Formula  Space group  Theory  V/N [Å³/atom]  measured
PtTe<sub>2</sub>  Pnma, orthorhombic  r2SCAN+rVV10  25.1  PtTe2 (P-3m1): volume 24.43 Å³/atom (diffraction)
Rb2V3F8  C2/m  r2SCAN+U  17.2  -
Ta<sub>5</sub>NbTe<sub>12</sub>  C2/m, monoclinic  r2SCAN+rVV10  27.5  -
MnHf<sub>3</sub>N<sub>4</sub>  I4/mmm, tetragonal  DFT (r2SCAN)  11.4  -
AgNiCo2F8  Cmmm  r2SCAN+U  12.2  -
Ni<sub>2</sub>PdGa<sub>3</sub>  P4/mmm, tetragonal  DFT (r2SCAN)  12.8  -
Fr2RuBr6  Fm-3m  r2SCAN+rVV10  34.1  -
SrCa<sub>3</sub>Mg<sub>4</sub>Si<sub>8</sub>O<sub>24</sub>  P2, monoclinic  DFT (r2SCAN)  11.1  -
C2H2ClN3  Pca21  r2SCAN+rVV10  11.7  volume 12.58 Å³/atom (296 K, diffraction)
SrRhSn<sub>2</sub>  Cmcm, orthorhombic  DFT (r2SCAN)  24.5  -
C8H18N4O4  P21/c  r2SCAN+rVV10  7.8  -
YZrCo4  F-43m  DFT (r2SCAN)  14.6  -